First-principles data

GGA-PBEsol predicts that zinc-blende GaAs (F-43m) (-2% biaxial strain in the (001) plane) has a m_e* of 0.03 mₑ. When unstrained GaAs (F-43m) is measured, the electron mass is 0.07 m_e (band edge). rev-vdW-DF2 gives MoSeTe (P3m1) (remark: doubtful) a mean density of states in a window of roughly ±0.2 eV centred on E_F of 0.308 states/eV per atom. GGA-PBE gives GeSi9 (I-4m2) (-1.6% uniaxial strain along [100]) (remark: doubtful) a m_e* of 0.27 mₑ. GGA-PBE predicts that Fe2Pd (P6_3/mmc) has a mean density of states in a window of roughly ±0.2 eV centred on E_F of 1.060 states/eV per atom, a degree of spin polarisation around E_F of -75.50 % and a maximum local spin moment of 2.954 μB. GGA-PBE predicts that LaLuO3 (C2/m) (-1.5% uniaxial strain along [010]) has a longest center-to-vertex distance in the Lu coordination polyhedron of 2.258 Å and an average Poisson strain of 0.540 %. r²SCAN gives Sn3CuAu2 (P6_3/mmc) a mean density of states in a window of roughly ±0.4 eV centred on E_F of 0.326 states/eV per atom. PET-OMat-S (machine-learned potential) predicts that TaNbC2 (Cm) (+1% uniaxial strain along [001]) has a volume per atom of 11 Å^3/atom. GGA-PBEsol gives SnGeSi2O8 (P1) (+1.5% uniaxial strain along [001]) a m_e* of 1.03 mₑ. MACE-MPA-0 (machine-learned potential) predicts that ilmenite-type TiCoO3 (+1.5% biaxial strain in the (10-10) plane) has a volume per atom of 11 Å^3/atom. Measurements on unstrained TiCoO3 (R-3) find a volume of 10.31 Å³/atom (diffraction). PBE+D3(BJ) predicts that Mo2SSe2Te (P3m1) (-1.5% uniaxial strain along [0001]) has an a-axis lattice constant of 3.296 Å, a unit cell dimension c of 12.60 Å, a theoretical density of 7.134 g cm⁻³, an avg. NN distance r_NN of 2.518 Å, a shortest S nearest-neighbour distance of 2.424 Å and a longest center-to-vertex distance in the S coordination polyhedron of 2.424 Å. GGA-PBEsol predicts that Cr7Ta6 (R-3m) (on the lattice of W6Cr7) has a mean density of states in a window of roughly ±0.4 eV centred on E_F of 0.874 states/eV per atom. LAK predicts that α′-V2NaO5 (remark: doubtful: it includes the strain energy of another functional's geometry) has a heat of formation of -2.6 eV atom⁻¹. PET-OMat-S+D3(BJ) (machine-learned potential) predicts that AlB3N2P2 (Imm2) (remark: without LO-TO splitting) has an ω_max(Γ) of 1166 1/cm. GGA-PBE gives SiGe (Pmm2) (+2.4% biaxial strain in the (001) plane, other dimensions held) a min. optical phonon freq. at Γ (imag. as negative) of 94.02 1/cm. AM05 predicts that Ga2W3Hf3 (R32) (+1% biaxial strain in the (0001) plane) has a mean density of states in a window of roughly ±0.2 eV centred on E_F of 1.010 states/eV per atom. PBE+D3(BJ) gives a sheet of InAl2GaSe6 (remark: doubtful) an ionization potential of 5.8 eV. GGA-PBE predicts that NaBaIn2GaP4 (P-42m) (-1.5% uniaxial strain along [001]) has an average Poisson strain of 0.479 %. GGA-PBEsol gives RuFe2Pd (P4/mmm) (-1.5% biaxial strain in the (100) plane) (remark: not the ground state) a mean density of states in a window of roughly ±0.2 eV centred on E_F of 1.614 states/eV per atom, a degree of spin polarisation around E_F of -25.57 %, a maximum local spin moment of 2.754 μB, a strain energy of 1.221 meV per atom and an average in-plane stress (tensile positive) of -0.777 GPa. GGA-PBE predicts that CuCo (P6_3/mmc) has a net magnetization of 0.8 Bohr magnetons per atom. MACE-MPA-0 (machine-learned potential) predicts that Li4Nb3Ti (Im-3m) (remark: without LO-TO splitting) has an ω_max(Γ) of 473 1/cm. HSE06@PBE predicts that Sn2PbBaO6 (Amm2) (+3% biaxial strain in the (001) plane, other dimensions held) has a calculated VBM–CBM gap of 1.4 eV. HSE gives AlInPAs (Pmm2) (+1% uniaxial strain along [100]) a calculated VBM–CBM gap of 1.8 eV. PBE+rVV10L gives TiSnS4 (P3m1) (at 1.5 GPa) (remark: doubtful: the gap is so narrow that the bands may be inverted) an orientationally averaged effective hole mass (harmonic average) of 0.630 mₑ. GGA-PBEsol predicts that TiTaRu2 (P4/mmm) (on the lattice of TiWRu2) has an avg. NN distance r_NN of 2.626 Å and a Ta-site bond length averaged over the 14 nearest neighbours of 2.868 Å. PET-OMat-S (machine-learned potential) predicts that ZnHgBa2O4 (P4/mmm) has a volume per atom of 20 Å^3/atom. GGA-PBEsol predicts that cubic TiPbO3 has a volume per atom of 12 Å^3/atom. Experiment gives TiPbO3 (P4mm) a volume of 12.67 Å³/atom (158 K, diffraction). GGA-PBEsol gives WGe2 (I4/mmm) (+1.5% uniaxial strain along [001]) an a-axis lattice constant of 3.296 Å, a unit cell dimension c of 8.318 Å, a theoretical density of 12.09 g cm⁻³, an avg. NN distance r_NN of 2.693 Å, a shortest W nearest-neighbour distance of 2.693 Å and a longest center-to-vertex distance in the W coordination polyhedron of 2.809 Å. When WGe2 (β, C11b MoSi2-type, I4/mmm) is measured, a = 3.32, c = 8.192 Å (high-pressure synthesised phase). When unstrained WGe2 (MoSi2 type, I4/mmm) is measured, the density is 12.1 g/cm³ (X-ray density, Ge-rich limit of homogeneity range, X-ray powder diffraction). GGA-PBEsol predicts that rhombohedral Sb (R-3m) (at 1.5 GPa) has an a-axis lattice constant of 4.294 Å, a unit cell dimension c of 10.85 Å, a theoretical density of 7.005 g cm⁻³, an avg. NN distance r_NN of 2.923 Å, a shortest Sb nearest-neighbour distance of 2.923 Å and a longest center-to-vertex distance in the Sb coordination polyhedron of 2.923 Å. As measured, Sb (A7, R-3m) at ambient pressure has a = 4.307, c = 11.273 Å (299 K). As measured, Sb (hexagonal, R-3m) at ambient pressure has a density of 6.684 g/cm³ (298 K). GLLB-SC gives a 2D form of PtSnS4 (+1% uniaxial strain along a shortest lattice vector) a calculated VBM–CBM gap of 2.2 eV. PET-MAD-S 1.6 (machine-learned potential) predicts that rutile (TiO2) (-1.5% biaxial strain in the (110) plane) has a strain energy of 9.174 meV per atom and an average in-plane stress (tensile positive) of -9.703 GPa. PET-OMat-S (machine-learned potential) gives Al2Na2SiAs (P4mm) a modulus of rigidity (Hill average) of 16.56 GPa, a VRH-averaged elastic modulus E of 42.65 GPa, a C11 of 54.36 GPa, a C12 of 26.70 GPa, a C13 of 21.02 GPa and a C33 of 55.66 GPa. LDA predicts that AgTe (P6_3mc) (remark: doubtful: it includes the strain energy of another functional's geometry) has a total-energy difference E − E_Pnma of 90.97 meV per atom.